compound, space group, case, theory, remark, result, experiment
InGaN2, R-3m, "-3% biaxial strain in the (0001) plane, other dimensions held", HSE06@PBE, -, calculated minimum vertical band gap 2.109 eV, "In0.5Ga0.5N (alloy, wurtzite, P63mc): band gap 1.75 eV (film, 295 K, optical absorption)"
ilmenite-type magnesium metagermanate, R-3, -, BLYP+D3(BJ), -, atomic volume 10 Å^3/atom, volume 9.67 Å³/atom (diffraction)
BiLi6Sb, P4/mmm, "m/n superlattice, m = 1, n = 1", PBEsol, -, "directionally averaged hole effective mass (harmonic mean) 0.244 m_0; isotropic shear modulus μ (Hill approximation) 25.13 GPa; VRH-averaged elastic modulus E 59.84 GPa; Poisson's ratio (Hill) 0.191; longitudinal sound velocity v_l (polycrystalline) 3.901 km/s; speed of sound (shear waves, polycrystal) 2.412 km/s", -
NaNbS2, P63/mmc, [0001] axis strained uniaxially by -1%, r2SCAN, -, directionally averaged hole effective mass (harmonic mean) 0.608 m_0, -
AsIn3P2, I-4m2, -, PET-OMat-S (machine-learned potential), -, atomic volume 27 Å^3/atom, -
Li2CaPbO4, I-42m, on the lattice of Li2CaGeO4, PBEsol, -, calculated minimum vertical band gap 1.763 eV, -
D022 titanium trialuminide, I4/mmm, -, MACE-MPA-0 (machine-learned potential), -, atomic volume 16 Å^3/atom, -
L12 Ag3In, -, under an applied pressure of 5 GPa, PBEsol, without LO-TO splitting, highest phonon wavenumber at q = 0 (without LO–TO splitting) 176 1/cm, -
BaCu2Se2, I4/mmm, -, HSEsol, -, calculated minimum vertical band gap 1.181 eV, "BaCu2Se2 (Pnma): optical gap 1.8 eV (roughly, at room temperature, by optical transmission and diffuse reflectance, on a polycrystal)"
ZrTiC2, P4/mmm, -, PET-OMAD-S (machine-learned potential), -, "speed of sound (shear waves, polycrystal) 4.945 km/s; θ_D from the mean sound velocity 724.6 K", -
carbon (C), Fd-3m, under an applied pressure of 8 GPa, PET-OMAD-S (machine-learned potential), -, "longitudinal sound velocity v_l (polycrystalline) 17.46 km/s; speed of sound (shear waves, polycrystal) 11.57 km/s; θ_D from the mean sound velocity 2134 K", "C (diamond, Fd-3m) at ambient pressure: longitudinal speed of sound 18000 m/s, or 18 km/s (average value), transverse speed of sound 12.8 km/s, Debye temperature 2240 K (from elastic constants)"
2H-AgGaO2, P63/mmc, -, LDA, -, atomic volume 11 Å^3/atom, "AgGaO2 (Pna21): volume 13.59 Å³/atom (293 K, diffraction)"